We ran DFT (PBE) on In2GaAs3 [#44] (+6.75% shear strain between [001] and [100]) and found that its energy relative to the unstrained cell is 14.52 meV/atom and its shear stress is 2.516 GPa. When B3N2As [Imm2] is calculated with GFN1-xTB (tight binding), the volume is 8.2 Å³/atom. We ran r2SCAN meta-GGA on RbMnW2O8 [#15] and found that its theoretical gap between filled and empty bands at the mesh's k-points, which can be wider than the band gap (0 if under 0.1 eV) is 1.05 eV. We ran DFT (PBEsol) on ordered Ga0.5Al0.5P0.5Sb0.5 [#160] (-1.5% biaxial strain in the (0001) plane) and found that its energy relative to the unstrained cell is 4.585 meV/atom and its mean in-plane stress, positive in tension is -2.065 GPa. We ran PET-OMAD-S (machine-learned potential) on Hf3CN [#160] and found that its formation energy is -1.25 eV/atom. We ran DFT (PBEsol) on Mn2Fe2N [Cmmm] (-1.5% uniaxial strain along [001]) and found that its lattice constant a is 5.679 Å, its lattice constant b is 6.490 Å, its lattice constant c is 2.712 Å, its density is 7.827 g/cm³, its mean distance to the nearest neighbour is 1.872 Å and its shortest distance from Mn to its first shell of neighbours is 1.933 Å. We ran PET-OMat-S+D3(BJ) (machine-learned potential) on TiSn2S3Se3 [P3m1] (-2.25% biaxial strain in the (0001) plane, other dimensions held) and found that its energy relative to the unstrained cell is 10.78 meV/atom and its mean in-plane stress, positive in tension is -3.574 GPa. We ran DFT (PBEsol) on MnSnO3 [R3c] (remark: not the ground state) and found that its volume is 11.8 Å³/atom. Experiment gives MnSnO3 (R-3) a volume of 12.02 Å³/atom (diffraction). We ran GW (G0W0 from PBE) on layered hexagonal ScN and found that its theoretical smallest direct gap is 2.236 eV. In the lab, ScN (rock-salt, Fm-3m) shows a smallest direct gap of 2.1 eV. When ThB12 [#225] (+1.2% biaxial strain in the (111) plane) is calculated with DFT-LDA, the volume is 8.3 Å³/atom. We ran PET-MAD-S 1.6 (machine-learned potential) on SrMgOS [#160] and found that its volume is 17.7 Å³/atom. When Ti2RuCu [#99] is calculated with DFT (PBEsol) (remark: without LO-TO splitting), the highest zone-center phonon frequency is 306 cm-1. When rutile TiO2 [#136] is calculated with DFT-LDA, the shear modulus (Hill average) is 111.9 GPa, the Young's modulus (Hill average) is 291.6 GPa, the elastic constant C11 is 293.1 GPa, the elastic constant C12 is 222.9 GPa and the elastic constant C13 is 173.7 GPa. As measured, it has a shear modulus of 111 GPa (rutile), a Young's modulus of 284.2 GPa (density 4250 kg/m3, read from graph), a C11 of 266 GPa (rutile, single crystal), a C12 of 176 GPa (rutile, single crystal, 293 K) and a C13 of 147 GPa (single crystal, 300 K). We ran PET-OMAD-S (machine-learned potential) on In5Ga2SbAs6 [#160] and found that its volume is 27.5 Å³/atom. When PdCo3 [Cmmm] is calculated with DFT (PBEsol), the volume is 11.6 Å³/atom. When orthorhombic InS (started as P21/c) is calculated with DFT (PBEsol), the transverse speed of sound in a polycrystal is 1.975 km/s and the elastic Debye temperature is 229.3 K. We ran DFT (PBE) on LiAlTi2O6 [#123] and found that its mean electron effective mass is 0.38 m_e. When monoclinic CoGe [#12] (+0.8% biaxial strain in the (001) plane) is calculated with DFT-LDA, the lattice constant a is 11.53 Å, the lattice constant b is 3.701 Å, the lattice constant c is 4.797 Å, the density is 8.658 g/cm³, the mean distance to the nearest neighbour is 2.352 Å and the shortest distance from Co to its first shell of neighbours is 2.335 Å. Experimentally, CoGe (C2/m) has a = 11.65, b = 3.807, c = 4.945 Å (on the paper's own axes). Experimentally, unstrained CoGe (Ni3Sn4 type, C2/m) has a density of 8.24 g/cm³ (pycnometric). When MnP-type PtSi is calculated with DFT (PBE), the volume is 15.4 Å³/atom. Measurements on PtSi (Pnma) find a volume of 14.95 Å³/atom (diffraction). When Cs2SnBr3I3 [#42] (+0.75% biaxial strain in the (001) plane) is calculated with DFT (PBE), the volume is 44.8 Å³/atom. When Rb2AgSbO4 [#11] is calculated with DFT (PBEsol), the mean distance from the Sb site to its 4 nearest neighbours is 1.905 Å. When Pb2TiNbO6 [#123] (-4.5% uniaxial strain along [110]) is calculated with DFT (PBEsol), the density of states within about 0.2 eV of the Fermi level is 0.230 states/eV per atom and the uniaxial stress, positive in tension is -9.032 GPa. When GeSi2 [#119] (-2% uniaxial strain along [001]) is calculated with DFT (PBEsol), the theoretical band gap is 0.18 eV. We ran DFT (PBE) on CsPbClI2 [#47] and found that its hole mass (harmonic mean over directions) is 0.539 m_e, its shear modulus (Hill average) is 4.14 GPa, its Young's modulus (Hill average) is 11.36 GPa, its Poisson's ratio (Hill average) is 0.372 and its longitudinal speed of sound in a polycrystal is 2.109 km/s.